Formula & Space group & System & Method & Remark & IP [eV] & observed \\
\hline
CsRbPtCl6(110) surface & F-43m & film thickness 11.0 Å & GGA-PBEsol & - & 6.77 & - \\
ordered InBr0.5I0.5(010) surface & Amm2 & film thickness 11.6 Å & HSE06 hybrid DFT & - & 5.15 & - \\
zincblende MgO(110) surface & - & film thickness 11.2 Å & GGA-PBE & - & 5.49 & MgO (Fm-3m): ionisation energy 9.1 eV (UPS) \\
ordered Ga0.5Al0.5N(11-20) surface & R3m & film thickness 9.4 Å & GGA-PBE & - & 5.70 & - \\
tetragonal TlSe(101) surface & - & film thickness 8.1 Å & GGA-PBE & - & 5.02 & - \\
WTe2 & - & freestanding sheet & GGA-PBEsol & - & 4.87 & - \\
SnSeS(110) surface & Imma & film thickness 5.3 Å & HSE06@PBE & - & 6.30 & - \\
TlBi(110) surface & F-43m & film thickness 4.8 Å & rVV10 & - & 4.32 & - \\
orthorhombic Bi2Se3 & Pnma & sheet, 1 layer & optB88-vdW & - & 5.76 & - \\
ordered InTe0.5Se0.5 & P3m1 & freestanding sheet, 3-layer-thick film & HSE06@PBE & doubtful & 5.65 & - \\
Cu2O & Pn-3m & (111) surface, 9.8 Å film & DFT-LDA & - & 5.27 & ionisation energy 5.78 eV ((111) face, 90 K, 6 eV laser photoemission) \\
Ga2Al3P2As3(100) surface & Imm2 & film thickness 5.9 Å & PBE+D3 & - & 5.12 & - \\